Crystal, Symmetry, System, Theory, Remark, Result, experimental value
MgZn3Se3Te, "R3m, #160", "Cu incorporated on the Zn sublattice (CuZn) (site 3 of 3), 1 of 12 replaced", r2SCAN, "doubtful: the moment doesn't fit the electron count, so bands are partly filled on this k-mesh", net μ_spin per cell 0.556 μB; largest on-site spin moment 0.138 μB, -
antifluorite Mg2Ge, "Fm-3m, #225", -, r²SCAN+D3(BJ), doubtful: it includes the strain energy of another functional's geometry, E_form -0.35 eV/atom, formation enthalpy -27.53 kcal/mol (298 K)
LuGe2TaO8, I-4, "N substituting for O (site 2 of 2), 1 in 16", HSE06, -, ΔE_sub 4.73 eV, -
Co, "P6/mmm, #191", "(0001)-oriented surface, 4.0 Å thick layer", HSE06, -, theoretical VBM–CBM gap 0.00 eV, "bulk Co (P63/mmc): band gap 0 eV (a metal, no gap)"
BiSbSeTe2, "Cm, #8", "free-standing 2D crystal, N = 2 layers", rVV10, -, cleaving energy 0.42 J m⁻², -
MoBiO4, Pnc2, -, r²SCAN+SOC, -, total magnetic moment per atom 0.16 μB/atom, -
SnGe4Si, "Pm, #6", "Pb incorporated on the Sn sublattice (PbSn) (next to 3 Ge and 1 Si), 1 of 4 replaced", HSE06, doubtful: it includes the strain energy of another functional's geometry, ΔE_sub 0.65 eV, -
Y5SiSe4, "I4/m, #87", "(100)-oriented surface, 13.6 Å thick layer", HSE06, -, vacuum work function 2.53 eV, -
ZnGa2O4, "Imma, #74", "Al incorporated on the Zn sublattice (AlZn), 1 of 4 replaced", r²SCAN-L, -, theoretical max. energy gap near E_F 1.492 eV; theoretical electronic gap between occupied and empty levels 0.000 eV, -
Ga8N3P3Sb2, Pm, -, WC, -, DOS within ~0.4 eV of E_F 0.086 states/eV per atom, -
alpha-MoO3, -, "Se incorporated on the O sublattice (SeO) (site 3 of 3), 2.08% Se substitution", rev-vdW-DF2, -, theoretical max. energy gap near E_F 1.171 eV; theoretical electronic gap between occupied and empty levels 1.171 eV, "undoped MoO3 (orthorhombic alpha-MoO3, Pnma): band gap 3.2 eV"
Sr3Au2Ga4, "C2/m, #12", "(010)-oriented surface, 4.5 Å thick layer", HSE06, doubtful: it includes the strain energy of another functional's geometry, surface energy per unit area 0.78 J m⁻², -